Computed values

SrGeO3 (Pm-3m) by r2SCAN+D4 → calculated bandgap energy 1.03 eV; vs observed: band gap 2.7 eV (cubic perovskite)
matlockite-type SrClF (P4/nmm) by vdW-DF3-opt2 → rigidity modulus μ of the isotropic aggregate 28.1 GPa, effective isotropic Young modulus Y 72.1 GPa, isotropic Poisson's ratio 0.285, C11 94.8 GPa, C12 30.6 GPa, C13 43.0 GPa; vs observed: C11 93.8 GPa (ultrasonic and Brillouin scattering), C12 29.6 GPa (ultrasonic and Brillouin scattering)
PtHg (P4/mmm) by DFT (PBE) → lattice parameter along the a axis 3.031 Å, c lattice constant 3.934 Å; vs observed: a = 2.971, c = 3.825 Å (diffraction)
H₄B₂O₄ (P2₁/c) by MACE-MPA-0 (a learned potential that was trained on PBE), at its own relaxed structure and not DFT's → E_form -1.30 eV/atom; vs observed: H4B2O4 (phase not stated): formation enthalpy -335.6 kcal/mol, or -1.455 eV/atom (single crystal, 298 K, reaction calorimetry)
Ba4B11O20F (Cmc21) by MS2 → E_form -2.76 eV/atom
AlB2-type ScB₂ by HSEsol → C33 420 GPa, C44 205 GPa, C66 250 GPa
fluorite CeO₂ by r2SCAN0 → static dielectric constant ε_0 26.4; vs observed: static permittivity 26 (bulk)
AlSc₂ (P6₃/mmc) by optB86b-vdW → E_form -0.37 eV/atom
tetragonal BiOBr (P4/nmm) by RPBE (remark: it relaxed far from the starting structure) → mean atomic volume 27.6 Å^3/atom; vs observed: volume 20.64 Å³/atom (diffraction)
Heusler GaMnRu₂ by vdW-DF3-opt2 → lattice parameter along the a axis 5.949 Å; vs observed: a = 5.992 Å (L21, 298 K)
NaCl-type BaSe by DFT-LDA → calculated direct gap E_g^dir 1.90 eV; vs observed: smallest direct gap 3.66 eV (NaCl structure, 2 K, at X)
La5Si3 (I4/mcm) by HSE06 hybrid DFT → E_form -0.69 eV/atom
magnesite (MgCO₃) by r2SCAN+rVV10 → incompressibility 122 GPa; vs observed: bulk modulus 103 GPa (magnesite)
SnCdNa₂S₄ (C2), r2SCAN+rVV10 optimized structure by HSE06 hybrid DFT → calculated bandgap energy 2.97 eV
HfCs₂F₆ (P-3m1) by BEEF-vdW (remark: without LO-TO splitting) → highest Γ-point phonon frequency 557 cm-1
Ni₃TeO₆ (R3) by AM05 → total magnetic moment per atom 0.20 μB per atom
B2 AgLa by MACE-MPA-0 (a learned potential that was trained on PBE), at its own relaxed structure and not DFT's → mean atomic volume 28.1 Å^3/atom; vs observed: volume 26.58 Å³/atom (diffraction)
MgSrF₄ (P2₁) by rVV10 → E_form -3.90 eV/atom
Ga₂ZnO₄ spinel by r2SCAN+rVV10 → highest Γ-point phonon frequency including LO-TO splitting 716 cm-1
wolframite-type WMgO₄ (P2/c), geometry: r2SCAN by G0W0@r2SCAN → calculated bandgap energy 5.49 eV; vs observed: optical gap 4.17 eV (at an unstated temperature, by ultraviolet–visible spectroscopy, on a sample made by solid-state reaction)
filled skutterudite Ru₄LaSb₁₂ by optB86b-vdW → rigidity modulus μ of the isotropic aggregate 51.1 GPa, effective isotropic Young modulus Y 131 GPa, isotropic Poisson's ratio 0.281, C11 199 GPa, C12 50.2 GPa, C13 50.2 GPa; vs observed: C11 167.6 GPa (single crystal, 77 K, ultrasound)
NbKO₃ (Pm-3m) by r2SCAN+D4 → rigidity modulus μ of the isotropic aggregate 127 GPa, effective isotropic Young modulus Y 313 GPa, isotropic Poisson's ratio 0.236, C11 431 GPa, C12 80.8 GPa, C13 80.8 GPa; vs observed: C11 255 GPa (cubic perovskite), C12 80 GPa (cubic, high-temperature cubic phase)
rock-salt RbI (Fm-3m) by DFT (PBEsol) → mean atomic volume 48.5 Å^3/atom; vs observed: volume 49.21 Å³/atom (diffraction)
δ′-LiAl3 (Pm-3m) by r2SCAN+D4 → lattice parameter along the a axis 3.986 Å; vs observed: a = 4.01 Å (δ' (L1_2), precipitate in Al-Li alloys)
AlHfAu₂ (Fm-3m) by B3LYP → lattice parameter along the a axis 6.668 Å; vs observed: a = 6.55 Å (Cu2AlMn type, from two-phase alloy of this nominal composition, X-ray powder diffraction)
TaCl₄ (C2/m) by vdW-DF-cx → mean atomic volume 25.0 Å^3/atom; vs observed: volume 24.57 Å³/atom (diffraction)
α-Zn3P2 (P42/nmc) by PET-MAD (a learned potential that was trained on r2SCAN), at its own relaxed structure and not DFT's → mean atomic volume 18.2 Å^3/atom; vs observed: volume 18.59 Å³/atom (diffraction)
NiWO4 (P2/c) by HSEsol (remark: without LO-TO splitting) → highest Γ-point phonon frequency 925 cm-1; vs observed: highest zone-centre phonon 890 cm⁻¹ (wolframite, monoclinic P2/c, powder, Raman spectroscopy)
orthorhombic Ta₂CaO₆, geometry: r2SCAN by DFT (PBEsol) (remark: on the structure from r²SCAN, of the electrons alone, at long wavelengths) → real part of the refractive index 2.23, optical anisotropy Δn 0.210
CaSiN2 (Pbca), on the r2SCAN structure by G0W0@r2SCAN → calculated bandgap energy 5.35 eV; vs observed: optical gap 4.16 eV (orthorhombic, powder, diffuse reflection spectrum)
HgF (I4/mmm) by BEEF-vdW, with its ensemble's spread → E_form -1.20 eV/atom; vs observed: formation enthalpy -485 kJ/mol for Hg2F2 (298 K)
ilmenite FeTiO3 (R-3) by HSE06 hybrid DFT → Fe spin moment 3.43 μ_B; vs observed: ordered moment 4 μB (for Fe, approximate, neutron diffraction)